At the DFT (r2SCAN) level, TaNbNi (Ima2, #46) shows a density of 11.86 g/cm³, a mean distance to the nearest neighbour of 2.560 Å, a lattice constant a of 4.850 Å, a lattice constant b of 6.197 Å, a lattice constant c of 6.196 Å and a mean distance from Ta to its 15 nearest neighbours of 2.986 Å.
According to DFT-PBEsol, ZrSn3S6Se2 (C2/m, #12) has a bulk modulus of 38 GPa.
According to N12-SX, D022 TiAl3 (I4/mmm, #139) has a density of states within about 0.2 eV of the Fermi level of 0.316 states/eV per atom and a mean Fermi velocity of 6.388 10⁵ m/s.
At the DFT (r2SCAN) level, In2GaAl3Sb6 (P31m, #157) shows a formation energy of -0.24 eV per atom.
At the WC level, RbK2TlBr4 (P2/m, #10) (remark: doubtful) shows a hole mass (harmonic mean over directions) of 1.671 m_e.
At the MACE-MPA-0 (machine-learned potential) level, Pt2Si (I4/mmm, #139) (-2% [001] uniaxial strain) (remark: doubtful) shows an energy relative to the unstrained cell of 2.817 meV/atom and a uniaxial stress, positive in tension of -3.138 GPa.
At the MACE-MPA-0 (machine-learned potential) level, BaSr2LaO4 (Cm, #8) shows a transverse speed of sound in a polycrystal of 2.712 km/s and an elastic Debye temperature of 335.1 K.
According to hybrid DFT (HSE06), Ti (P6/mmm, #191) (-2.4% [1-100] uniaxial strain) has a volume of 16.7 Å³ per atom. In the lab, unstrained Ti (P63/mmc) shows a volume of 17.66 Å³/atom (diffraction).
At the SevenNet-0 (machine-learned potential) level, LaCoSi (P4/nmm, #129) (cell parameters taken from YCoSi) shows a lowest optical phonon at the zone centre (negative if imaginary) of 48.07 cm⁻¹.
At the HSEsol level, BC8 Si (biaxially strained by -1% in the (111) plane) shows a volume of 17.6 Å³ per atom. Experimentally, unstrained Si (Ia-3) has a volume of 18.26 Å³/atom (diffraction).
At the DFT (r2SCAN) level, MgHg3Te4 (P-43m, #215) shows a volume of 35.1 Å³ per atom.
According to mBEEF, FeIr3 (Fmmm) has a density of states within about 0.4 eV of the Fermi level of 0.746 states/eV per atom, a spin polarisation near the Fermi level of 5.04 % and a largest spin moment on one atom of 3.094 μB.
According to DFT-PBEsol, GeO2 (C2/m, #12) has a lowest optical phonon at the zone centre (negative if imaginary) of 135.9 cm⁻¹, a mean lattice thermal conductivity at 300 K of 28.25 W/(m K) and a mean lattice thermal conductivity at 300 K with a single isotope of each element of 29.28 W/(m K). Experiment gives GeO2 (P42/mnm) a thermal conductivity of 52.9 W/(m K) (film, 1100 nm, along c, 300 K, time-domain thermoreflectance).
According to HSEsol, MnNi3Ga2 (P-3m1, #164) (biaxially strained by -1.5% in the (0001) plane) has a net magnetic moment of 0.83 μB per atom.
According to DFT (LDA), Ca3ZnAl3Ga2 (P-62m, #189) (cell parameters taken from Ca3ZnAl3Sn2) has a density of states within about 0.2 eV of the Fermi level of 0.504 states/eV per atom.
At the PET-MAD-S 1.6 (machine-learned potential) level, V (P6/mmm, #191) (remark: without LO-TO splitting) shows a highest zone-center phonon frequency of 265 cm⁻¹.